DFT results

Formula  Symmetry  Method  Remark  Result  expt.
trigonal PuMnKCl6  P-31c  r2SCAN+U+rVV10 shifted to the HSE06 gap  -  long-wavelength refractive index 1.65; high-frequency dielectric constant 2.71; index of refraction n for 589 nm light 1.67; birefringence Δn at long wavelengths 0.036; refractive-index anisotropy at 589 nm 0.040; Abbe no. 51  -
monoclinic Bi2IrCoHf2  Pm  r2SCAN shifted to the HSE06 gap  -  long-wavelength refractive index 4.17; high-frequency dielectric constant 17.4; index of refraction n for 589 nm light 4.99; birefringence Δn at long wavelengths 0.017; refractive-index anisotropy at 589 nm 0.035; direct-transition absorption onset at α = 1 × 10⁴ cm⁻¹ 0.94 eV  -
Cd4SeS3  Pmn21  r2SCAN+rVV10 shifted to the HSE06 gap  -  long-wavelength refractive index 2.33; high-frequency dielectric constant 5.43; index of refraction n for 589 nm light 2.62; birefringence Δn at long wavelengths 0.011; refractive-index anisotropy at 589 nm 0.020; direct-transition absorption onset at α = 1 × 10⁴ cm⁻¹ 2.08 eV  CdSe0.25S0.75 (alloy, P63mc): refractive index 2.32 (film, transmission)
cubic DyNaCs2Br6  Fm-3m  r2SCAN+rVV10 shifted to the HSE06 gap  4f levels left out  long-wavelength refractive index 1.76; high-frequency dielectric constant 3.09; index of refraction n for 589 nm light 1.79; Abbe no. 33; direct-transition absorption onset at α = 1 × 10⁴ cm⁻¹ 5.71 eV; computed absorption threshold measured from the band-gap energy 0.18 eV  -